| compound | space group | case | method | remark | V/N [Å3/atom] | experimental value |
|---|---|---|---|---|---|---|
| AgLiC2 | #187 | - | HSE12 | - | 17 | - |
| BiAs2Te3 | #164 | - | rev-vdW-DF2 | - | 29 | - |
| ZnCaSb2 | #139 | - | GGA-PBEsol | - | 25 | - |
| ordered Ga0.8Al0.2P | #160 | +0.8% biaxial strain in the (0001) plane | PET-OMAD-S+D3(BJ) (machine-learned potential) | - | 20 | - |
| SnMg6O8 | #225 | +1.5% biaxial strain in the (001) plane | MACE-MPA-0 (machine-learned potential) | - | 11 | - |
| Ga5H9 | I4mm | - | r²SCAN+D3(BJ) | doubtful: two programs disagree under rev-vdW-DF2 | 16 | - |
| Ta5Sb | #65 | - | r²SCAN | - | 18 | - |
| SnRhTa4 | #97 | - | DFT-LDA | - | 18 | - |
| carbon dioxide | #167 | at 1 GPa | PET-OMat-S+D3(BJ) (machine-learned potential) | - | 14 | CO2 (Pa-3) at ambient pressure: volume = 14.82 Å³/atom (150 K, diffraction) |
| nickel | #225 | +1.5% uniaxial strain along [111] | OFR2 | - | 10 | unstrained Ni (Fm-3m): volume = 10.94 Å³/atom (293 K, diffraction) |
| Pd2Fe5Cr | #139 | - | GGA-PBEsol | doubtful | 12 | - |
| Nb6Sn2As | P-62m | - | r²SCAN | - | 19 | - |